First-principles data

At the DFT-r2SCAN level, substitutional bismuth on the silicon site (site 4 of 5) in Si5C3 (Pm) (1 in 20) shows a lattice constant a of 5.786 Å, a b of 3.156 Å, a c-axis lattice parameter of 5.977 Å, a mean nearest-neighbor distance d_NN of the dopant site of 2.248 Å and a change in average atomic volume of 2.233 %.

According to DFT-r2SCAN, ZnGaPS (R3m) has a lattice constant a of 3.833 Å and a c-axis lattice parameter of 18.84 Å.

According to DFT-PBE, Ge2Si3 (C2/m) has a lattice constant a of 6.840 Å, a b of 3.951 Å and a c-axis lattice parameter of 16.27 Å.

At the DFT-PBEsol level, Zn substituting for Si in A15 V3Si (Pm-3n) (25% Zn) shows a lattice constant a of 4.679 Å, an average nearest-neighbor distance at the 12-coordinate dopant site of 2.666 Å and a change in average atomic volume of 1.039 %.

According to DFT (LDA), substitutional nitrogen on the oxygen site (site 3 of 3) in HfSn3O8 (C2/m) (1 in 16) has a lattice constant a of 9.526 Å, a b of 6.404 Å, a c-axis lattice parameter of 4.763 Å, an average nearest-neighbor distance at the 3-coordinate dopant site of 2.090 Å and a change in average atomic volume of 0.972 %.

According to DFT-r2SCAN, CuPt-ordered GaP0.5As0.5 has a lattice constant a of 3.930 Å and a c-axis lattice parameter of 19.26 Å.

According to DFT-PBE, Be4CuCd (F-43m) has a lattice constant a of 6.322 Å.

According to DFT-PBEsol, Mg3CdZn2O6 (P3m1) has a lattice constant a of 3.044 Å and a c-axis lattice parameter of 15.03 Å.

At the DFT-PBE level, N substituting for O (2-fold site) in BaSr2MgGe2O8 (P-3m1) (1 in 16) shows a lattice constant a of 5.678 Å, a c-axis lattice parameter of 7.244 Å, a mean nearest-neighbor distance d_NN of the dopant site of 1.808 Å and a change in average atomic volume of 0.532 %.

According to DFT-PBE, HfAgGa2 (P4/mmm) has a lattice constant a of 4.217 Å and a c-axis lattice parameter of 3.958 Å.

At the DFT (LDA) level, substitutional nickel on the copper site (next to 4 Al and 4 Cu) in beta1-Cu3Al (1 in 24) shows a lattice constant a of 5.690 Å, an average nearest-neighbor distance at the 8-coordinate dopant site of 2.442 Å and a change in average atomic volume of -0.182 %.

According to DFT-PBEsol, substitutional arsenic on the germanium site (site 1 of 5) in Ge5Si9 (R3m) (1 in 15) has a lattice constant a of 3.909 Å, a c-axis lattice parameter of 66.71 Å, an average nearest-neighbor distance at the 4-coordinate dopant site of 2.430 Å and a change in average atomic volume of -0.106 %.

According to DFT-PBEsol, BaAg4Sb2 (R-3m) has a lattice constant a of 4.709 Å and a c-axis lattice parameter of 25.95 Å.

Experimentally, K3SbSe4 (R3c) has a = 11.375, c = 13.596 Å (diffraction). At the DFT-PBE level, K3SbSe4 (R3c) shows a lattice constant a of 11.76 Å and a c-axis lattice parameter of 13.62 Å.

At the DFT-PBE level, substitutional nitrogen on the oxygen site in calcite-type GaBO3 (4.17% N) shows a lattice constant a of 4.642 Å, a c-axis lattice parameter of 14.44 Å, a mean nearest-neighbor distance d_NN of the dopant site of 1.463 Å and a change in average atomic volume of 0.516 %.

In experiments on NaYS2 (R-3m), a = 3.968, c = 19.89 Å (α-NaFeO2 type, X-ray diffraction). At the DFT-PBE level, NaYS2 (R-3m) shows a lattice constant a of 3.982 Å, a c-axis lattice parameter of 20.03 Å, a density ρ of 3.188 g/cm3, a mean distance to the closest neighbouring atom of 2.798 Å and a smallest interatomic separation of 2.752 Å.